CdGeP₂ chalcopyrite, -1% axial strain in the [001] direction | optB88-vdW | theoretical minimum direct band gap: 0.479 eV; vs experiment: unstrained CdGeP2 (I-42d): band gap 1.8 eV
Rb₂AsCl₅ (I4mm) | r²SCAN | mean atomic volume: 31.4 A^3/atom
CoNi2Ag (R-3m) | PET-OMat-S (machine-learned potential) | G_Hill: 61.97 GPa | VRH-averaged elastic modulus E: 164.5 GPa | elastic stiffness coefficient c11: 278.8 GPa | elastic stiffness coefficient c12: 126.0 GPa | elastic stiffness coefficient c13: 88.89 GPa | elastic stiffness coefficient c33: 267.7 GPa
RhAlBr6 (C2) | rVV10 | formation energy: -1.06 eV/atom
Pd₂InF₈ (C2/m), uniaxial [010] strain of +1%, laterally clamped | r²SCAN | DOS near EF (about ±0.4 eV): 0.223 states/eV per atom | energy relative to the unstrained structure: 0.567 meV per atom | applied uniaxial stress (σ > 0 for tension): 1.482 GPa
Pb₃Zn₂SeTe₄ (R3m) | PET-OMAD-S (machine-learned potential) | formation energy: -0.24 eV/atom
SnGeSi₄ (I-4m2), under +2.4% shear between [110] and [001] | GAM | energy relative to the unstrained structure: 2.745 meV per atom | τ: 1.592 GPa
V₇Pt (Im-3m) | MACE-MPA-0 (machine-learned potential) | polycrystalline P-wave velocity: 5.878 km/s | polycrystalline transverse sound velocity: 2.697 km/s | θD from the mean sound velocity: 379.3 K
In₂PBi (I-42d) | PET-OMAD-S (machine-learned potential) | mean phonon thermal conductivity κph at a temperature of 300 K: 3.696 W/(m K) | phonon thermal conductivity κph in the plane normal to c at 300 K: 3.978 W/(m K) | c-axis phonon thermal conductivity κph at T = 300 K: 3.132 W/(m K) | direction-averaged lattice contribution to the thermal conductivity at 300 K with every element isotopically pure: 3.698 W/(m K)
CaInVF₆ (P312), -0.75% axial strain in the [0001] direction | WC | net magnetization: 0.22 μB/atom
D03-ordered Fe₃Al | LDA | lowest optical phonon frequency at Γ (imaginary shown as negative): 224.9 1/cm
Hf₂TiS₂Se₄ (C2/m) | optPBE-vdW | formation energy: -1.42 eV/atom